Calculated properties

| crystal | symmetry | case | theory | remark | result | observed |
|---|---|---|---|---|---|---|
| In4Sn4Bi3Sb | P-43m | at 1 GPa | r2SCAN | - | cell parameter a 7.306 angstrom; ρ 7.165 g/cm3; mean NN distance 3.141 angstrom; distance from bismuth to the closest atom in its first coordination shell 3.188 angstrom; maximum first-shell Bi–neighbour separation r_max 3.188 angstrom; (V − V_0)/V_0 -2.500 % | - |
| Sr3MoO6 | P21/c, No. 14 | -2% equibiaxial strain in (100) | r2SCAN | - | cell parameter a 5.874 angstrom; unit cell dimension b 5.957 angstrom; unit-cell parameter c 9.970 angstrom; ρ 5.185 g/cm3; mean NN distance 2.086 angstrom; distance from oxygen to the closest atom in its first coordination shell 1.916 angstrom | - |
| TaWS2Te2 | P3m1, No. 156 | -1.2% equibiaxial strain in (0001) | r²SCAN+D3(BJ) | - | cell parameter a 3.341 angstrom; unit-cell parameter c 26.77 angstrom; ρ 8.778 g/cm3; mean NN distance 2.574 angstrom; distance from sulfur to the closest atom in its first coordination shell 2.422 angstrom; maximum first-shell S–neighbour separation r_max 2.448 angstrom | - |
| In7GaSe4S4 | P3m1, No. 156 | 1 GPa | HSE06+D3 | - | cell parameter a 3.884 angstrom; unit-cell parameter c 32.80 angstrom; ρ 5.105 g/cm3; mean NN distance 2.547 angstrom; distance from selenium to the closest atom in its first coordination shell 2.600 angstrom; maximum first-shell Se–neighbour separation r_max 2.603 angstrom | - |
| BiSb3As4Se4 | Cm | - | r²SCAN+D3(BJ) | - | cell parameter a 20.75 angstrom; unit cell dimension b 5.595 angstrom; unit-cell parameter c 5.762 angstrom; ρ 6.138 g/cm3; mean NN distance 2.590 angstrom; angle β between the conventional lattice vectors a and c 105.8 deg | - |
| delta′-NbN | P63/mmc, No. 194 | -1.5% uniaxial deformation along [11-20] | r2SCAN | - | cell parameter a 2.970 angstrom; unit-cell parameter c 5.595 angstrom; ρ 8.395 g/cm3; mean NN distance 2.202 angstrom; distance from niobium to the closest atom in its first coordination shell 2.202 angstrom; maximum first-shell Nb–neighbour separation r_max 2.215 angstrom | unstrained NbN (hexagonal): density = 8.4 g/cm³; unstrained NbN (hexagonal, P63/mmc): a = 2.968, c = 5.548 Å |
| Mn8N | Fm-3m, No. 225 | - | PBEsol | doubtful | cell parameter a 7.134 angstrom; ρ 8.296 g/cm3; mean NN distance 2.012 angstrom | - |
| C4H6O2S2 | P-1, No. 2 | 6 GPa | HSE06+D3 | - | cell parameter a 4.805 angstrom; unit cell dimension b 5.238 angstrom; unit-cell parameter c 10.03 angstrom; ρ 2.096 g/cm3; mean NN distance 1.198 angstrom; distance from oxygen to the closest atom in its first coordination shell 1.022 angstrom | C4H6O2S2 (P-1): a = 5.291, b = 5.784, c = 10.625 Å (single crystal, 153 K, single-crystal X-ray diffraction, on the paper's own axes) |
| C4O2Se4 | P21/c, No. 14 | +1.5% equibiaxial strain in (010) | HSE06+D3 | - | cell parameter a 4.258 angstrom; unit cell dimension b 12.10 angstrom; unit-cell parameter c 8.145 angstrom; ρ 3.150 g/cm3; mean NN distance 1.500 angstrom; distance from oxygen to the closest atom in its first coordination shell 1.201 angstrom | - |
| Zr5Se8Te2 | P3m1 | - | r²SCAN+rVV10 | - | cell parameter a 3.827 angstrom; unit-cell parameter c 31.64 angstrom; ρ 5.558 g/cm3; mean NN distance 2.721 angstrom; distance from selenium to the closest atom in its first coordination shell 2.671 angstrom; maximum first-shell Se–neighbour separation r_max 2.703 angstrom | - |
| CoAg3Cu2 | C2/m, No. 12 | parallel spins | PBEsol | - | cell parameter a 8.948 angstrom; unit cell dimension b 2.721 angstrom; unit-cell parameter c 7.491 angstrom; ρ 10.12 g/cm3; mean NN distance 2.568 angstrom | - |
| Ba2Sr2Se3Te | Pmmm, No. 47 | +1% equibiaxial strain in (001) | HSE06 | - | cell parameter a 4.706 angstrom; unit cell dimension b 6.617 angstrom; unit-cell parameter c 9.279 angstrom; ρ 4.681 g/cm3; mean NN distance 3.264 angstrom; distance from barium to the closest atom in its first coordination shell 3.221 angstrom | - |
| Ag2HgSnSe4 | Pmn21 | +2% uniaxial strain along [010] | r2SCAN | - | cell parameter a 8.394 angstrom; unit cell dimension b 7.649 angstrom; unit-cell parameter c 7.065 angstrom; ρ 6.230 g/cm3; mean NN distance 2.593 angstrom; distance from silver to the closest atom in its first coordination shell 2.636 angstrom | Ag2HgSnSe4 (Pmn21): a = 8.461, b = 7.34, c = 6.99 Å (diffraction, on the paper's own axes); unstrained Ag2HgSnSe4 (orthorhombic, Pmn21): density = 6.523 g/cm³ (calculated from X-ray cell) |
| C3H6N8 | P-1, No. 2 | - | r²SCAN+D3(BJ) | - | cell parameter a 6.127 angstrom; unit cell dimension b 6.989 angstrom; unit-cell parameter c 7.869 angstrom; ρ 1.808 g/cm3; mean NN distance 1.165 angstrom; distance from nitrogen to the closest atom in its first coordination shell 1.014 angstrom | - |
| Sc2In2GaN5 | R3m | at 5 GPa | PBEsol | - | cell parameter a 3.178 angstrom; unit-cell parameter c 38.18 angstrom; ρ 6.852 g/cm3; mean NN distance 2.212 angstrom; distance from scandium to the closest atom in its first coordination shell 2.208 angstrom; maximum first-shell Sc–neighbour separation r_max 2.215 angstrom | - |
| Be2Si2PAs3 | C2 | - | HSE06 | - | cell parameter a 11.74 angstrom; unit cell dimension b 5.268 angstrom; unit-cell parameter c 5.262 angstrom; ρ 3.762 g/cm3; mean NN distance 2.225 angstrom; angle β between the conventional lattice vectors a and c 116.5 deg | - |
| Cd3Zn2Se3Te2 | Cm, No. 8 | - | r2SCAN | - | cell parameter a 22.56 angstrom; unit cell dimension b 4.317 angstrom; unit-cell parameter c 6.097 angstrom; ρ 5.569 g/cm3; mean NN distance 2.574 angstrom; angle β between the conventional lattice vectors a and c 105.4 deg | - |
| NbOBrI2 | C2/m, No. 12 | -0.5% equibiaxial strain in (010) | r²SCAN+D3(BJ) | - | cell parameter a 14.07 angstrom; unit cell dimension b 3.850 angstrom; unit-cell parameter c 12.15 angstrom; ρ 5.048 g/cm3; mean NN distance 2.374 angstrom; distance from niobium to the closest atom in its first coordination shell 1.929 angstrom | - |
| TiAl3-type Pd3In | I4/mmm, No. 139 | -2% equibiaxial strain in (001) | r2SCAN | - | cell parameter a 4.044 angstrom; unit-cell parameter c 7.778 angstrom; ρ 11.33 g/cm3; mean NN distance 2.805 angstrom; distance from palladium to the closest atom in its first coordination shell 2.805 angstrom; maximum first-shell Pd–neighbour separation r_max 2.859 angstrom | unstrained Pd3In (I4/mmm): a = 4.1, c = 7.476 Å |
| ScAgP2Se6 | P-31c, No. 163 | - | r²SCAN+D3(BJ) | - | cell parameter a 6.459 angstrom; unit-cell parameter c 13.37 angstrom; ρ 4.733 g/cm3; mean NN distance 2.311 angstrom | a = 6.463, c = 13.349 Å (298 K, powder X-ray diffraction) |
| La2Ru2CPb2 | C2/m, No. 12 | 0.5 GPa | r2SCAN | - | cell parameter a 12.00 angstrom; unit cell dimension b 4.370 angstrom; unit-cell parameter c 7.708 angstrom; ρ 9.356 g/cm3; mean NN distance 2.382 angstrom; distance from carbon to the closest atom in its first coordination shell 1.855 angstrom | - |
| YMn2SnSi | I4mm, No. 107 | - | PBEsol | - | cell parameter a 3.937 angstrom; unit-cell parameter c 11.20 angstrom; ρ 6.608 g/cm3; mean NN distance 2.523 angstrom; distance from silicon to the closest atom in its first coordination shell 2.335 angstrom; maximum first-shell Si–neighbour separation r_max 2.335 angstrom | - |
| Co2AuSn4 | R-3m, No. 166 | 5 GPa | r2SCAN | - | cell parameter a 4.101 angstrom; unit-cell parameter c 26.79 angstrom; ρ 10.08 g/cm3; mean NN distance 2.584 angstrom; distance from tin to the closest atom in its first coordination shell 2.553 angstrom; maximum first-shell Sn–neighbour separation r_max 3.141 angstrom | - |
| TiNbRu2Co2 | Imm2, No. 44 | +2.25% equibiaxial strain in (010) | r2SCAN | - | cell parameter a 4.880 angstrom; unit cell dimension b 4.883 angstrom; unit-cell parameter c 7.078 angstrom; ρ 9.072 g/cm3; mean NN distance 2.578 angstrom; distance from titanium to the closest atom in its first coordination shell 2.858 angstrom | - |